Simulation summary

| Compound | Space group | System | Method | Result | expt. |
|---|---|---|---|---|---|
| Sb6SeTe8 | - | 2D sheet | r2SCAN | a 4.262 Å; cell parameter along the b axis 11.29 Å; vertical distance between the top and bottom atoms 7.363 Å | - |
| orthorhombic cadmium stannate | - | Zr substitutional on Sn (ZrSn), 1 out of 4 | r2SCAN | a 5.578 Å; cell parameter along the b axis 9.984 Å; unit cell dimension c 3.211 Å; average bond length at the dopant site (6 nearest neighbors) 2.116 Å; relative variation of the volume per atom 0.683 % | - |
| In5GaSb6 | Pmm2 | Sn substitutional on Sb (SnSb) (site 3 of 4), 1 out of 12 | r2SCAN | a 4.580 Å; cell parameter along the b axis 13.67 Å; unit cell dimension c 6.526 Å; average bond length at the dopant site (4 nearest neighbors) 2.782 Å; relative variation of the volume per atom -0.128 % | - |
| rutile magnesium fluoride | P4_2/mnm | O substitutional on F (OF), 6.25% O-doped | HSE06 | a 4.659 Å; unit cell dimension c 3.058 Å; average bond length at the dopant site (3 nearest neighbors) 2.044 Å; relative variation of the volume per atom 0.918 % | - |
| Ca2Pd6Ge3 | P31m | - | r2SCAN | a 7.392 Å; unit cell dimension c 4.271 Å | - |
| Ga7P3As4 | R3m | - | r2SCAN | a 3.941 Å; unit cell dimension c 67.59 Å | - |
| UVC2 | Pnma | - | PBEsol | a 5.517 Å; cell parameter along the b axis 3.139 Å; unit cell dimension c 10.69 Å; density 11.23 g cm⁻³; mean distance to the closest neighbouring atom 2.134 Å; min. internuclear distance 2.042 Å | a = 5.523, b = 3.25, c = 10.714 Å (on the paper's own axes) |
| AgGa6Sn | P4/mmm | - | r2SCAN | a 4.342 Å; unit cell dimension c 8.084 Å | - |
| NbWMo6 | P4/mmm | Bi substituting for W, 1 in 4 | PBEsol | a 4.474 Å; unit cell dimension c 6.320 Å; average bond length at the dopant site (8 nearest neighbors) 2.822 Å; relative variation of the volume per atom 1.390 % | - |
| Hf6Fe5Ni | Immm | - | PBEsol | a 4.402 Å; cell parameter along the b axis 6.184 Å; unit cell dimension c 13.20 Å; density 13.02 g cm⁻³; mean distance to the closest neighbouring atom 2.672 Å; min. internuclear distance 2.666 Å | - |
| Ta3Sn | Pm-3n | Cu substituting for Sn, 1 in 8 | r2SCAN | a 5.273 Å; average bond length at the dopant site (12 nearest neighbors) 2.886 Å; relative variation of the volume per atom -1.128 % | - |
| D024 TiPd3 | P6_3/mmc | Au substitutional on Ti (AuTi) (site 2 of 2), 1 out of 12 | r2SCAN | a 5.526 Å; unit cell dimension c 8.976 Å; average bond length at the dopant site (12 nearest neighbors) 2.821 Å; relative variation of the volume per atom 0.539 % | - |